Task: estimate the HSE result for Li3La5Ti6Nb2O26 (P2).
Answer: computed least direct gap 3.78 eV and computed band gap with spin-orbit coupling 3.66 eV

Task: estimate the HSE result for BiTeI (Pmmn).
Answer: computed least direct gap 0.88 eV and computed band gap with spin-orbit coupling 0.36 eV
Measurements on BiTeI (P-3m1) find a band gap of 0.38 eV. Measurements on BiTeI (trigonal polar layered, P3m1) find a band gap of 0.36 eV (optical spectroscopy).

Q: What does HSE give for NdCrOS2 (C2/m) (remark: 4f levels left out)?
A: The computed least direct gap is 1.98 eV.

Q: What does HSE give for BeZnSn2As4 (I-4)?
A: The computed least direct gap is 1.15 eV.

Q: What does HSEsol give for LN-type zinc metatitanate?
A: The computed least direct gap is 4.64 eV, the density is 5.38 g/cm³ and the energy above competing phases is 40 meV/atom.
Experimentally, ZnTiO3 (R-3) has a band gap of 3.1 eV and a density of 5.12 g/cm³ (298 K).

Task: estimate the HSE result for GaAlSb2 (R3m).
Answer: computed least direct gap 1.05 eV

Q: What does HSE give for Li3ScTiV3Co5Ge5 (Imm2)?
A: The computed least direct gap is 1.50 eV.

Q: What does HSE06+D3 give for Zn4InPTe4 (R3m)?
A: The computed least direct gap is 1.46 eV, the density is 5.65 g/cm³ and the energy above competing phases is 10 meV/atom.

Q: What does HSE give for Ba4PdSb2 (I-42d)?
A: The computed least direct gap is 0.86 eV.

Q: What does HSE give for In2TeO6 (P42/mnm)?
A: The computed least direct gap is 2.56 eV, the density is 6.81 g/cm³ and the energy above competing phases is 25 meV/atom.

Q: What does r2SCAN+U give for ilmenite-type LiTaO3 (R-3)?
A: The computed least direct gap is 5.03 eV.
In experiments on LiTaO3 (R3c), the smallest direct gap is 4.9 eV (298 K).

Q: What does HSE give for skutterudite Co2Sn3Se3?
A: The computed least direct gap is 1.14 eV.